First-principles data

| Compound | Space group | System | Functional | Result | measured |
|---|---|---|---|---|---|
| SnAu | R-3m, no. 166 | - | PBEsol | average volume per atom 22.3 A^3/atom | SnAu (P63/mmc): volume 22.35 Å³/atom (diffraction) |
| 3R delafossite YCuO2 | - | - | r²SCAN | formation enthalpy -2.60 eV atom⁻¹ | - |
| CoNi7 | I4/mmm, no. 139 | - | LDA | average DOS within approximately ±0.2 eV of the Fermi level 1.465 states/eV per atom; spin polarization ratio near the Fermi energy -76.35 %; largest single-site spin moment (m_max) 1.678 μ_B | - |
| CaNb2Se6 | C2/m, no. 12 | - | PBEsol | average volume per atom 27.0 A^3/atom | - |
| Cd3SnSeTe3 | R3m, no. 160 | - | LDA | average DOS within approximately ±0.2 eV of the Fermi level 0.179 states/eV per atom | - |
| C14H14B2N2O12Pt | P-1, no. 2 | - | rVV10 | average volume per atom 9.8 A^3/atom | volume 9.90 Å³/atom (173 K, diffraction) |
| TiAu4 | C2/m, no. 12 | - | r²SCAN | calculated E_gap 0.00 eV | - |
| ZrMo2Se4Te2 | Cm, no. 8 | -1.5% (010) biaxial strain | HSE06 | calculated Eg (direct) 0.553 eV | - |
| rhombohedral bismuth iron oxide | - | +1.8% shear, axes [0001] and [11-20] | HSE06 | average nearest-neighbor distance 1.998 Å; distance from bismuth to the closest atom in its first coordination shell 2.218 Å; maximum first-shell bond length around bismuth 2.598 Å | - |
| Li3AgF6 | R3 | - | PBEsol | average volume per atom 10.5 A^3/atom | - |
| MgLi2SnSe4 | I-4, no. 82 | - | PBEsol | harmonic mean of the directional hole effective masses 0.508 m0 | - |
| SnPt2SSe5 | P3m1, no. 156 | - | rev-vdW-DF2+SOC | calculated E_gap 0.00 eV | - |